Simulation summary

Calculations on Cd2HgSeTe2 (I-4m2, tetragonal) with GGA-PBE yield a unit-cell parameter a of 4.601 angstrom, a unit-cell edge length c of 19.40 angstrom, a mass density of 6.143 g/cm³ and a mean nearest-neighbour (NN) spacing of 2.790 angstrom. With GGA-PBE, we obtain for Co6Fe6NiPt (P4mm, tetragonal) (under 8 GPa pressure) a unit-cell parameter a of 2.814 angstrom, a unit-cell edge length c of 20.09 angstrom, a mass density of 9.840 g/cm³, a mean nearest-neighbour (NN) spacing of 2.426 angstrom, a shortest Pt nearest-neighbour distance of 2.631 angstrom and a longest Pt–neighbour distance in the first coordination sphere of 3.029 angstrom. Calculations on InO6Sr2V (Fm-3m, cubic) with GGA-PBEsol yield a unit-cell parameter a of 7.949 angstrom, a mass density of 5.778 g/cm³ and a mean nearest-neighbour (NN) spacing of 2.079 angstrom. With r²SCAN, we obtain for In3Al3N5P (P3m1) (+1.6% biaxial strain in the (0001) plane) a unit-cell parameter a of 3.435 angstrom, a unit-cell edge length c of 16.97 angstrom, a mass density of 5.040 g/cm³, a mean nearest-neighbour (NN) spacing of 2.014 angstrom, a shortest P nearest-neighbour distance of 2.418 angstrom and a longest P–neighbour distance in the first coordination sphere of 2.555 angstrom. Calculations on LiMnP2 (P21/c, monoclinic) with GGA-PBE yield a unit-cell parameter a of 6.083 angstrom, a unit cell dimension b of 4.073 angstrom, a unit-cell edge length c of 9.811 angstrom and a β (conventional cell) of 118.1 degrees. Experiment gives NiGe (Pnma) a = 5.4, b = 3.45, c = 5.85 Å (powder, X-ray diffraction, on the paper's own axes). Calculations on orthorhombic NiGe (Pnma) with GGA-PBE yield a unit-cell parameter a of 5.401 angstrom, a unit cell dimension b of 3.479 angstrom, a unit-cell edge length c of 5.849 angstrom, a mass density of 7.938 g/cm³, a mean nearest-neighbour (NN) spacing of 2.355 angstrom and a shortest Ni nearest-neighbour distance of 2.355 angstrom. Calculations on FeGaHo (Pnma, orthorhombic) with GGA-PBE yield a unit-cell parameter a of 7.102 angstrom, a unit cell dimension b of 4.318 angstrom and a unit-cell edge length c of 7.204 angstrom. With GGA-PBEsol, we obtain for C2HfZr (R-3m, rhombohedral) ((0001) biaxial strain, ε = -1.2%) a unit-cell parameter a of 3.241 angstrom, a unit-cell edge length c of 16.18 angstrom, a mass density of 9.945 g/cm³, a mean nearest-neighbour (NN) spacing of 2.300 angstrom, a shortest Hf nearest-neighbour distance of 2.294 angstrom and a longest Hf–neighbour distance in the first coordination sphere of 2.294 angstrom. Experiment gives HfOS (P213) a = 5.682 Å (single crystal, X-ray diffraction). With GGA-PBE, we obtain for hafnium oxysulfide (P213, cubic) a unit-cell parameter a of 5.714 angstrom, a mass density of 8.066 g/cm³ and a mean nearest-neighbour (NN) spacing of 2.252 angstrom. With r²SCAN, we obtain for CGe4Si4Sn (Cm, monoclinic) ((001) biaxial strain, ε = +0.8%) a unit-cell parameter a of 12.90 angstrom, a unit cell dimension b of 3.824 angstrom, a unit-cell edge length c of 9.370 angstrom, a mass density of 4.422 g/cm³, a mean nearest-neighbour (NN) spacing of 2.245 angstrom and a shortest Sn nearest-neighbour distance of 2.250 angstrom. Calculations on Ge2Si2VW (P4/mmm, tetragonal) ((001) biaxial strain, ε = -1%) with r²SCAN yield a unit-cell parameter a of 3.200 angstrom, a unit-cell edge length c of 7.994 angstrom, a mass density of 8.847 g/cm³, a mean nearest-neighbour (NN) spacing of 2.558 angstrom, a shortest Ge nearest-neighbour distance of 2.606 angstrom and a longest Ge–neighbour distance in the first coordination sphere of 2.783 angstrom. Calculations on CoNiPtRu (P4mm, tetragonal) with GGA-PBEsol yield a unit-cell parameter a of 2.625 angstrom, a unit-cell edge length c of 7.141 angstrom, a mass density of 13.97 g/cm³ and a mean nearest-neighbour (NN) spacing of 2.547 angstrom. Calculations on Au3Fe2Ni (Fd-3m, cubic) with GGA-PBE yield a unit-cell parameter a of 11.28 angstrom. Calculations on Bi4PO4Cl (C2/m) with GGA-PBE yield a unit-cell parameter a of 12.61 angstrom, a unit cell dimension b of 3.885 angstrom, a unit-cell edge length c of 8.144 angstrom, a mass density of 8.219 g/cm³, a mean nearest-neighbour (NN) spacing of 2.403 angstrom and a β (conventional cell) of 101.9 degrees. Calculations on MoS4Ti (P-6m2, hexagonal) with PBE+D3(BJ) yield a unit-cell parameter a of 3.219 angstrom, a unit-cell edge length c of 11.86 angstrom, a mass density of 4.246 g/cm³, a mean nearest-neighbour (NN) spacing of 2.410 angstrom, a shortest Mo nearest-neighbour distance of 2.414 angstrom and a longest Mo–neighbour distance in the first coordination sphere of 2.414 angstrom. With GGA-PBEsol, we obtain for Ge3N8Si3 (Cc, monoclinic) ((100) biaxial strain, ε = -1%) a unit-cell parameter a of 8.081 angstrom, a unit cell dimension b of 13.69 angstrom, a unit-cell edge length c of 5.718 angstrom, a mass density of 4.348 g/cm³, a mean nearest-neighbour (NN) spacing of 1.762 angstrom and a shortest N nearest-neighbour distance of 1.730 angstrom. With PBE+U, we obtain for CoMg2O8Ta2 (C2/c, monoclinic) a unit-cell parameter a of 19.05 angstrom, a unit cell dimension b of 5.997 angstrom, a unit-cell edge length c of 5.195 angstrom and a β (conventional cell) of 90.20 degrees. With GGA-PBE, we obtain for CuFeP (P-62m, hexagonal) a unit-cell parameter a of 6.004 angstrom, a unit-cell edge length c of 3.457 angstrom, a mass density of 6.940 g/cm³ and a mean nearest-neighbour (NN) spacing of 2.304 angstrom. With GGA-PBEsol, we obtain for Co2GeSi (P21) (-1% biaxial strain in the (001) plane) a unit-cell parameter a of 4.440 angstrom, a unit cell dimension b of 4.441 angstrom, a unit-cell edge length c of 4.539 angstrom, a mass density of 8.111 g/cm³, a mean nearest-neighbour (NN) spacing of 2.317 angstrom and a shortest Si nearest-neighbour distance of 2.305 angstrom. Calculations on Ba2Cu3O7Sc (Pmmm, orthorhombic) with GGA-PBEsol yield a unit-cell parameter a of 3.721 angstrom, a unit cell dimension b of 3.817 angstrom, a unit-cell edge length c of 11.43 angstrom, a mass density of 6.367 g/cm³, a mean nearest-neighbour (NN) spacing of 2.041 angstrom and a shortest Cu nearest-neighbour distance of 1.861 angstrom. Calculations on Al2GaInOS5 (P1, triclinic) ((001) biaxial strain, ε = +1.5%) with GGA-PBEsol yield a unit-cell parameter a of 7.415 angstrom, a unit cell dimension b of 7.874 angstrom, a unit-cell edge length c of 7.847 angstrom, a mass density of 3.597 g/cm³, a mean nearest-neighbour (NN) spacing of 2.161 angstrom and a shortest In nearest-neighbour distance of 2.089 angstrom. With r²SCAN, we obtain for C3W2Zr2 (R3m, rhombohedral) ((0001) biaxial strain, ε = -0.5%) a unit-cell parameter a of 3.150 angstrom, a unit-cell edge length c of 30.81 angstrom, a mass density of 11.03 g/cm³, a mean nearest-neighbour (NN) spacing of 2.191 angstrom, a shortest W nearest-neighbour distance of 2.106 angstrom and a longest W–neighbour distance in the first coordination sphere of 2.135 angstrom. With GGA-PBE, we obtain for CoCu12La (Fm-3c, cubic) a unit-cell parameter a of 11.59 angstrom. Calculations on CsCu2Hf2N4Rb (I-42m, tetragonal) ((001) biaxial strain, ε = +0.5%) with GGA-PBE yield a unit-cell parameter a of 5.380 angstrom, a unit-cell edge length c of 13.53 angstrom, a mass density of 6.434 g/cm³, a mean nearest-neighbour (NN) spacing of 2.298 angstrom, a shortest Cu nearest-neighbour distance of 2.094 angstrom and a longest Cu–neighbour distance in the first coordination sphere of 2.171 angstrom. With GGA-PBE, we obtain for Co2MnNi (Pmma, orthorhombic) (+2% [010] uniaxial strain) a unit-cell parameter a of 4.950 angstrom, a unit cell dimension b of 3.610 angstrom, a unit-cell edge length c of 4.976 angstrom, a mass density of 8.649 g/cm³, a mean nearest-neighbour (NN) spacing of 2.467 angstrom and a shortest Mn nearest-neighbour distance of 2.460 angstrom. In experiments on FeSi (P213), a = 4.483 Å (B20) and the density is 6.1 g/cm³ (300 K). With GGA-PBE, we obtain for naquite (iron monosilicide) a unit-cell parameter a of 4.448 angstrom, a mass density of 6.335 g/cm³, a mean nearest-neighbour (NN) spacing of 2.275 angstrom and a shortest interatomic distance involving Fe of 2.275 angstrom. Calculations on Ta5W2C7 (R-3m) (+2.25% biaxial strain in the (0001) plane) with r²SCAN yield a unit-cell parameter a of 3.207 angstrom, a unit-cell edge length c of 52.79 angstrom, a mass density of 14.37 g/cm³, a mean nearest-neighbour (NN) spacing of 2.226 angstrom, a shortest W nearest-neighbour distance of 2.185 angstrom and a longest W–neighbour distance in the first coordination sphere of 2.243 angstrom. Calculations on NbS3SeW (P3m1, trigonal) (+2% [11-20] uniaxial strain) with PBE+D3(BJ) yield a unit-cell parameter a of 3.263 angstrom, a unit-cell edge length c of 12.11 angstrom, a mass density of 6.638 g/cm³, a mean nearest-neighbour (NN) spacing of 2.453 angstrom, a shortest Nb nearest-neighbour distance of 2.454 angstrom and a longest Nb–neighbour distance in the first coordination sphere of 2.468 angstrom. Calculations on Ag2F6MnNa (P21/c, monoclinic) with PBE+U yield a unit-cell parameter a of 5.795 angstrom, a unit cell dimension b of 5.998 angstrom, a unit-cell edge length c of 9.937 angstrom and a β (conventional cell) of 124.5 degrees. Experimentally, Sn (diamond, Fd-3m) at ambient pressure has a = 6.46 Å (gray tin). Experimentally, Sn (gray tin, Fd-3m) at ambient pressure has a density of 5.75 g/cm³. Calculations on gray tin (tin) (under 3 GPa pressure) with GGA-PBE yield a unit-cell parameter a of 6.498 angstrom, a mass density of 5.748 g/cm³, a mean nearest-neighbour (NN) spacing of 2.814 angstrom and a Sn-site bond length averaged over the 4 nearest neighbours of 2.814 angstrom. With PBE+U, we obtain for As2Co5GdP (Cmcm, orthorhombic) a unit-cell parameter a of 3.652 angstrom, a unit cell dimension b of 11.79 angstrom and a unit-cell edge length c of 11.59 angstrom. Measurements on unstrained RbNiCl3 (P63/mmc) find a = 6.955, c = 5.906 Å (diffraction). With r²SCAN, we obtain for hexagonal perovskite rubidium nickel chloride (-1% [0001] uniaxial strain) a unit-cell parameter a of 6.981 angstrom, a unit-cell edge length c of 5.825 angstrom, a mass density of 3.384 g/cm³, a mean nearest-neighbour (NN) spacing of 2.617 angstrom, a shortest Ni nearest-neighbour distance of 2.398 angstrom and a longest Ni–neighbour distance in the first coordination sphere of 2.398 angstrom.